Simulation summary

crystal; symmetry; case; method; remark; result; observed
Er₃Ru₂GaGe₂; #63; (010) slab; DFT-r2SCAN; -; r²SCAN adsorption energy E_ads of molecularly adsorbed N₂ -1.62 eV; -
PdCu5Sb3; Pmmn; -; DFT-r2SCAN; -; "crystallographic density D_x 8.83 g/cm3; ΔE vs. competing phases 54 meV atom⁻¹; cohesive energy of the solid 3.52 eV/atom; N(E_F) 0.30 per eV per atom"; -
K₃Na₃Bi₇Te₁₄; #6; -; r²SCAN+rVV10; -; "crystallographic density D_x 6.11 g/cm3; ΔE vs. competing phases 19 meV atom⁻¹; cohesive energy of the solid 2.80 eV/atom"; -
Y₄Cd₃F₁₈; #217; -; DFT-PBEsol; -; "Wulff-averaged surface energy 0.60 J m⁻²; flatness of the equilibrium crystal shape 1; elongation of the equilibrium crystal habit 1; sphericity of the equilibrium crystal shape 0.98; formation energy of a 5-nanometer particle -3.326 eV/atom"; -
Ga₁₁AlO₁₈; #8; -; r²SCAN+rVV10; -; bulk modulus B_0 187 GPa; -
Re₅B₆; #65; -; DFT-r2SCAN; -; mean atomic volume 9.6 Å3/atom; -
Hf4SbO6(AsO4)3; Cm; -; DFT-r2SCAN; -; formation energy per atom -2.46 eV/atom; -
Ti2TaO2N; P-6m2; (11-20) surface; DFT-r2SCAN; -; surface formation energy 2.07 J m⁻²; -
Co₂NiPt₃; #12; -; DFT-r2SCAN; -; formation energy per atom -0.10 eV/atom; -
RbScO₂; #33; (110) slab; DFT-r2SCAN; -; ionisation energy 3.77 eV; -
La₄Nd₂O₉; #12; -; DFT-HSE06; 4f levels left out; calculated electronic band gap 5.28 eV; -
CsTi₁₅AlSn₄Bi₄; #187; -; r²SCAN+rVV10; -; calculated electronic band gap 0.00 eV; -
CuHf₄Ge₄Se₁₂; #160; -; r²SCAN+D4; -; calculated electronic band gap 0.00 eV; -
KBa₃GeSe₃; #217; -; DFT-r2SCAN; -; total magnetic moment per atom 0.00 μB per atom; -
LiCaMg3N3; R3m; -; r²SCAN+rVV10; -; mean atomic volume 11.9 Å3/atom; -
PaVO5; P21/c; -; DFT-r2SCAN; -; total magnetic moment per atom 0.00 μB per atom; -
Ta₃IrGe₂C; #227; -; DFT-PBEsol; -; bulk modulus B_0 248 GPa; -
Co₂B; #140; (111) slab; DFT-r2SCAN; -; vacuum work function 4.70 eV; -
Li₈Th₃ZrTe₁₂; #3; (001) slab; the study of adsorption in HSE06+D4 (starting from r²SCAN's structures); on one of two sides that nearly tie; ΔE_ads(CO) at the HSE06-D4 level -0.40 eV; -
CrC₁₆S₇F₄₈; #8; -; r²SCAN+rVV10; -; mean atomic volume 13.1 Å3/atom; -
KCuZnTe₂; #119; (103) slab; DFT-r2SCAN; -; surface formation energy 0.20 J m⁻²; -
Nb₁₀Ge₇; #162; O in an interstitial position; DFT-r2SCAN; -; "interstitial oxygen binding energy 1.96 eV; ΔV on adding one O atom 6.1 Å3; change in total cell magnetisation on addition of one oxygen atom 0.00 μB"; -
Li2MgAl20; Cmmm; -; DFT-r2SCAN; -; formation energy per atom -0.02 eV/atom; -
Zr19TiSb12N3Te; P312; -; DFT-r2SCAN; -; mean atomic volume 20.6 Å3/atom; -
ScPdB₃; #63; (010) slab; RPBE; -; "H adsorption energy (RPBE) -0.49 eV; energy of adsorption of OH (GGA-RPBE) -0.19 eV; relative adsorption energy E_ad(H) − E_ad(OH) at the RPBE level -0.30 eV"; -
BaSi2; Fd-3m; -; r²SCAN+rVV10; -; mean atomic volume 28.8 Å3/atom; BaSi2 (P-3m1): volume = 25.20 Å³/atom (diffraction)
VW₄Ge₂Si; #140; -; DFT-PBEsol; -; mean atomic volume 14.2 Å3/atom; -
In₂(CN₂)₃; #167; -; DFT-r2SCAN; -; "shear modulus 31 GPa; Young's modulus 82 GPa"; -
LiYGeSe₄; #62; -; r²SCAN+rVV10; -; formation energy per atom -1.21 eV/atom; -
MnP-type PdSi; -; (011) slab; DFT-r2SCAN; on (011), with the saddle 0.22 eV below the gas; dissociative adsorption barrier of gas-phase H₂S (r2SCAN) 0.00 eV; -
PtTlSb; #216; -; r²SCAN+rVV10; -; bulk modulus B_0 99 GPa; -
V₃WC₃; #217; -; DFT-r2SCAN; with spin-orbit coupling; ΔE vs. competing phases 42 meV atom⁻¹; -